Computed values

NiCu in Pmma | SevenNet-l3i5 (machine-learned potential) | formation energy from the elements 0.0 eV per atom
YZnSbO in R-3m | rMS-RPBEl | formation energy from the elements -1.6 eV per atom
Zn₂AlBiO₆ in R3, -2% biaxial strain in the (11-20) plane | DFT-PBEsol (remark: doubtful) | ⟨ε_∞⟩ 5.770 | static refractive index n(0) averaged over directions 2.402
BaS2 in Immm | DFT-HSE06 | theoretical minimum vertical band gap 2.533 eV
Cu2HgPbSSe3 in Cm | r2SCAN+SOC | volume 25 A^3/atom
ordered InP₀.₈Sb₀.₂ in Cm | HSEsol (remark: doubtful) | hole effective mass m_h* harmonically averaged over directions 0.155 m₀
K₂Na₂PbO₄ in C2/m | SevenNet-l3i5+D3(BJ) (machine-learned potential) | formation energy from the elements -1.4 eV per atom
Mn₆AlGa₂Si₃ in Immm | DFT-PBEsol | magnetization M 1.0 μB per atom
RbNa₂As in R-3m | DFT-HSE06 (remark: doubtful: two programs disagree under PBEsol) | lattice parameter c 17.19 Å
GaBAsSb in P3m1 | DFT-r2SCAN (remark: without LO-TO splitting) | maximum zone-center phonon frequency (no LO-TO splitting) 634 cm-1
InAl₃P₂Bi₂ in Amm2 | DFT-r2SCAN | volume 27 A^3/atom
Al8P4As3Sb in P3m1 | GFN1-xTB (tight binding) | C44 12.23 GPa | Poisson's ratio (Voigt–Reuss–Hill average) 0.379 | theoretical Vickers hardness (H_v, empirical model) 2.749 GPa | isotropic aggregate V_P 5.347 km s⁻¹ | polycrystalline transverse sound velocity 2.364 km s⁻¹ | θ_D from elastic constants 284.1 K
monoclinic niobium ditelluride | rev-vdW-DF2 | volume 27 A^3/atom; vs measured: volume = 26.20 Å³/atom (diffraction)
TaNb₂Co₆Ga₃ in Immm | HSE03 | magnetization M 0.5 μB per atom
CsRbNa₂S₂ in P4mm | PBEsol+D4 | volume 28 A^3/atom
LuCoC in P42/mmc | rev-vdW-DF2 | DOS within ~0.4 eV of E_F 0.665 states/eV per atom | spin polarization near the Fermi level -21.15 % | maximum atom-resolved spin moment 0.393 μB
SrNiBr6 in R-3m | optB86b-vdW | DOS within ~0.2 eV of E_F 0.304 states/eV per atom
Bi₂Se₂IBr in Pm, +2.4% uniaxial strain along [001], other dimensions held | rVV10 | lowest optical-branch frequency at the BZ center (negative for an imaginary mode) 36.64 cm-1
Sr₂OI₂ in Ibam, -1% biaxial strain in the (100) plane | r2SCAN+D4 | strain energy per atom 0.838 meV atom⁻¹ | avg. in-plane stress (+ = tension) -0.424 GPa
Pt₂Ge in I4/mmm | DFT-r2SCAN | volume 17 A^3/atom
SnPbS₄ in P3m1, 1 + 1 superlattice | r2SCAN+D3(BJ) | volume 24 A^3/atom
Cs₂CdS₂ in Ibam, -1.6% biaxial strain in the (010) plane | DFT-r2SCAN | strain energy per atom 2.393 meV atom⁻¹ | avg. in-plane stress (+ = tension) -0.692 GPa
LiAlS2 in P-4m2 | r2SCAN+D3(BJ) | theoretical band gap E_g 3.7 eV
YNiIn₂ in Cmcm | SCAN (remark: doubtful: it includes the strain energy of another functional's geometry) | formation energy from the elements -0.6 eV per atom
C49 TiSi2 in Cmcm, +4.5% uniaxial strain along [001] | DFT (LDA) | volume 14 A^3/atom; vs measured: unstrained TiSi2 (Fddd): volume = 14.14 Å³/atom (diffraction)
Ba3La4S9 in R3 | AM05 | conduction-band effective mass 1.18 m₀
NiAs-type magnesium selenide, +1.5% biaxial strain in the (0001) plane, other dimensions held | DFT-PBEsol | strain energy per atom 4.309 meV atom⁻¹ | avg. in-plane stress (+ = tension) 2.265 GPa
LaAuGa₂ in R-3m, -1.5% biaxial strain in the (0001) plane | DFT-PBEsol (remark: without LO-TO splitting) | maximum zone-center phonon frequency (no LO-TO splitting) 193 cm-1
Nb₂V₃Fe in R-3m, +1.5% biaxial strain in the (0001) plane | DFT-PBEsol (remark: without LO-TO splitting) | maximum zone-center phonon frequency (no LO-TO splitting) 400 cm-1
MgBiAsO₄ in Cm | r2SCAN+D3(BJ)-ATM | volume 14 A^3/atom
CaMgSe₂ in Cmcm | DD-RSH-CAM | theoretical band gap E_g 3.5 eV
NaRhF₆ in R-3, -0.8% biaxial strain in the (0001) plane | DFT-PBEsol | lowest optical-branch frequency at the BZ center (negative for an imaginary mode) 63.15 cm-1